Within HSE06, TiTa2Mo (#71) (remark: doubtful: it includes the strain energy of another functional's geometry) is found to have a formation energy of -0.07 eV/atom.
MoMnFeGa (F-43m) was studied in r²SCAN, where its mean atomic volume equals 12.4 Å³/atom.
WTa3Te8 (P-6m2) (at 4 GPa) was studied in optB88-vdW, where its electronic DOS in a window of about ±0.4 eV centered on the Fermi energy equals 0.576 states/eV per atom.
Ni2FeGaN (#123) was studied in PET-OMat-S (machine-learned potential), where its incompressibility equals 200 GPa.
Pd2Pt6Zr (#44) was studied in r²SCAN, where its volumetric mass density equals 17.43 g/cm^3, its average nearest-neighbor distance equals 2.790 Å, its lattice parameter a equals 3.937 Å, its cell length b equals 8.445 Å, its cell length c equals 8.451 Å and its avg. NN distance at the Zr site (12 neighbors) equals 2.797 Å.
Within PBEsol, Cd3MgZn2Se5Te (#8) is found to have a mean atomic volume of 26.8 Å³/atom.
Within HSE06, Zn2PN3 (Cmc21) (-1.2% uniaxial strain along [100]) is found to have a lattice parameter a of 9.249 Å, a cell length b of 5.485 Å, a cell length c of 4.932 Å, a volumetric mass density of 5.410 g/cm^3, an average nearest-neighbor distance of 1.750 Å and a d_min(P–first shell) of 1.604 Å. Experimentally, Zn2PN3 (Cmc21) has a = 9.378, b = 5.477, c = 4.924 Å (powder X-ray diffraction, on the paper's own axes).
Within mTASK, LuF3 (#59) (constrained to the LaF3 lattice) is found to have an electron effective mass m* of 3.05 m₀.